DFT results

Within PBE0@PBE, a (11-20)-oriented surface of sodium bismuth fluoride (NaBiF₄) in #166 (6.2 Å film) is found to have a calculated band gap of 6.0 eV.
In experiments on GeSe (Pnma), the band gap is 1.26 eV (nanostructure, 4 layers, diffuse reflectance). A 2D sheet of orthorhombic GeSe (3 layers) was studied in rev-vdW-DF2, where its calculated band gap equals 0.9 eV.
Within PBE+D3, La4AlGa3O12 in R-3 is found to have a calculated band gap of 4.2 eV.
Within PBE+D3(BJ), Hf<sub>2</sub>Sn<sub>2</sub>S<sub>3</sub>Se<sub>5</sub> in Pm is found to have a calculated band gap of 0.0 eV.
Within DFT (LDA), Sr2CdHg in Fm-3m is found to have a calculated band gap of 0.0 eV.
the fluorite-type CoSi<sub>2</sub>(110) surface (9.4 Å film) was studied in DFT (LDA), where its calculated band gap equals 0.0 eV.
In experiments on GaAlO3 (alloy, R-3c), the band gap is 6.45 eV (film, XPS energy-loss onset). the GaAlO<sub>3</sub>(11-20) surface in R-3 (7.4 Å film) was studied in HSE06@PBE, where its calculated band gap equals 3.9 eV.
Within DFT (LDA), the (010) surface of HfTiSe4 in P21/m (7.7 Å film) is found to have a calculated band gap of 0.8 eV.
Within DFT-PBEsol, the Ni<sub>2</sub>AuInBi(11-20) surface in P3m1 (4.4 Å film) is found to have a calculated band gap of 0.0 eV.
Within HSE06@PBE, a sheet of GeC in P63/mmc (4 layers) is found to have a calculated band gap of 1.3 eV.
A 2D sheet of H<sub>4</sub>MgCdO<sub>4</sub> in C2/m (1 layer) was studied in r2SCAN+D3(BJ), where its calculated band gap equals 3.2 eV.
Al<sub>3</sub>BiO<sub>6</sub> in R3 was studied in PBEsol0, where its calculated band gap equals 4.6 eV.